First-principles data

1. rutile-type RuO2: vdW-DF2 volume per atom 11.4 Å3/atom; vs lab value: volume = 10.46 Å³/atom (diffraction)
2. Cd4S3Se (space group P3m1): GGA-PBEsol elastic stiffness c33 91.49 GPa, elastic stiffness c44 14.27 GPa, Poisson's ratio (Voigt–Reuss–Hill average) 0.370, aggregate compressional wave velocity VP 3.985 km/s, polycrystalline transverse sound velocity 1.809 km/s, elastic-constant Debye temperature TD 206.2 K
3. YLu2AlN4 (space group R3m): GGA-PBE ΔHf -1.46 eV/atom
4. In5AlSbPAs4 (space group Pm): GGA-PBE volume per atom 29.0 Å3/atom
5. Cu2NI (space group I-4m2), at 2 GPa: PET-OMAD-S (machine-learned potential) volume per atom 18.9 Å3/atom
6. In3GaAl4O12 (space group R3): SevenNet-l3i5 (machine-learned potential) ΔHf -2.26 eV/atom
7. InYB2N4 (space group Pmm2): PET-OMAD-S (machine-learned potential) (remark: without LO-TO splitting) maximum zone-center phonon frequency (no LO-TO splitting) 1118 cm⁻¹
8. Li2ClBr (space group Amm2): HSE06@PBE calculated energy band gap 5.37 eV
9. CoNi3Si8 (space group Pmmm): PET-MAD-S 1.6 (machine-learned potential) volume per atom 12.7 Å3/atom
10. NbN (space group Fm-3m): r2SCAN meta-GGA average DOS within approximately ±0.2 eV of the Fermi level 0.439 states/eV per atom, ⟨vF⟩ 8.896 10⁵ m/s
11. TiPt2S2Se4, 2D form, +2% uniaxial strain along a shortest lattice vector, other dimensions held: GGA-PBE (remark: doubtful) EA 4.93 eV
12. TiS2 (space group P-3m1), -1.2% biaxial strain in the (0001) plane: PBE+D3(BJ) average DOS within approximately ±0.2 eV of the Fermi level 0.202 states/eV per atom, ⟨vF⟩ 3.654 10⁵ m/s, E_strained − E_unstrained 3.150 meV atom⁻¹, mean in-plane normal stress in the tension-positive convention -2.144 GPa